{"formula": "α-PbO2-type stannic oxide", "xc": "PBEsol", "a [angstrom]": 4.748, "lattice parameter b [angstrom]": 5.757, "lattice parameter c [angstrom]": 5.254, "crystallographic density Dx [g/cm³]": 6.971, "mean distance to the closest neighbouring atom [angstrom]": 2.043, "experiment": "a = 4.714, b = 5.727, c = 5.214 Å (powder, X-ray diffraction, on the paper's own axes); SnO2 (P42/mnm): density = 7 g/cm³ (288 to 298 K)"}
{"formula": "intermetallic LaOs₃Sn₂", "sg": "P6/mmm, No. 191", "xc": "PBE", "crystallographic density Dx [g/cm³]": 12.90, "mean distance to the closest neighbouring atom [angstrom]": 2.805, "a [angstrom]": 5.742, "lattice parameter c [angstrom]": 4.270, "mean bond length between the Os site and its 8 nearest neighbours [angstrom]": 2.787}